Simulation summary

With DFT-HSE06, we obtain for Zn<sub>3</sub>Mo<sub>3</sub>N [Fd-3m] a volume of 12.7 Å³/atom.
Calculations on Pb<sub>3</sub>P<sub>4</sub>O<sub>13</sub> [P-1] with HSE06+D3 yield a volume of 13.6 Å³/atom. In experiments on it, the volume is 13.81 Å³/atom (diffraction).
With HSE06+D3, we obtain for Ag3AsS4 [Pmn21] a calculated least direct gap of 1.73 eV, a density of 5.03 g/cm³ and an energy above competing phases of -8 meV/atom.
Calculations on Cs5Bi2 [R-3m] with DFT-r2SCAN yield a net moment of 0.00 μB/atom.
With QSGW with the vertex, we obtain for monoclinic HfO2 [P21/c] a band gap by QSGW with the vertex of 6.94 eV and a least direct gap by QSGW with the vertex of 7.02 eV. When HfO2 (P21/c) is measured, the band gap is 6.0 eV (monoclinic, approximate) and the smallest direct gap is 5.61 eV (monoclinic, powder, 300 K, diffuse reflectance).
With DFT-r2SCAN, we obtain for In4GeS3 [I4/mmm] a spin polarisation of the current, negative for the minority spin of 0.00 %, a lowest plasma frequency of any direction of 3.83 eV, a highest plasma frequency of any direction of 5.36 eV, a resistivity times mean free path of 19.2 10⁻¹⁶ Ω m², a resistivity times mean free path, along the best axis of 16.1 10⁻¹⁶ Ω m² and a resistivity times mean free path, along the worst axis of 31.4 10⁻¹⁶ Ω m².
Calculations on monoclinic CoAs<sub>2</sub> with Boltzmann equation in r2SCAN yield a share of the lattice thermal conductivity that is tunnelling between modes at 300 K by the Boltzmann equation in r2SCAN of 0.58 %, a ratio of the best direction's lattice thermal conductivity to the worst's at 300 K by the Boltzmann equation in r2SCAN of 1.44, a lattice thermal conductivity in its worst direction at 300 K by the Boltzmann equation in r2SCAN of 21.59 W/(m K), a mean width of the phonons, as a share of their frequency, at 300 K by the Boltzmann equation in r2SCAN of 0.28 % and a mean lattice thermal conductivity in r2SCAN at 300 K of 27.8 W/(m K). Experimentally, it has a thermal conductivity of 11.7 W/(m K) (polycrystal, 300 K, total thermal conductivity).
Calculations on InY<sub>3</sub>O<sub>6</sub> [R-3] with r2SCAN+rVV10 yield a net moment of 0.00 μB/atom.
Calculations on Pd<sub>3</sub>Se<sub>2</sub> [R32] with DFT-PBEsol yield a phonon-limited resistivity at 300 K of 22.5 μΩ cm.
With DFT-r2SCAN, we obtain for the Ta<sub>3</sub>HfC<sub>4</sub> (100) surface [Pm-3m] a surface energy of 1.71 J/m2.
With DFT-r2SCAN, we obtain for TlV3O9 [C2/c] a calculated band gap of 2.66 eV.
Calculations on TiVC2 [R-3m] with DFT-PBEsol yield a density of 5.51 g/cm³, an energy above competing phases of 20 meV/atom and a states at Fermi level of 0.39 per eV per atom.